DFT results

- NiAs-type PtSn (P63/mmc): Eliashberg theory (on r2SCAN's linear response, with PBEsol's spin-orbit correction) Sommerfeld coefficient γ in r2SCAN, with any correction for spin-orbit coupling 2.26 mJ/(mol K²), superconducting temperature by anisotropic Eliashberg theory in r2SCAN, with any correction for spin-orbit coupling 0.2 K, electron-phonon coupling λ 0.38, superconducting temperature by isotropic Eliashberg theory 0.0 K, product of λ and the phonons' mean square energy in r2SCAN, with any correction for spin-orbit coupling 57 meV², logarithmic mean energy of the phonons that couple in r2SCAN, with any correction for spin-orbit coupling 10.1 meV; vs experiment: superconducting temperature = 0.37 K (B8_1)
- TbAlH₆ (R3̄): r²SCAN volume 8 Å³ per atom
- fcc copper, (311) face: r2SCAN+rVV10 work function 4.5 eV; vs experiment: work function = 4.42 eV ((311) face)
- MoAl12 (Im-3): GGA-PBEsol formation energy -0.1 eV per atom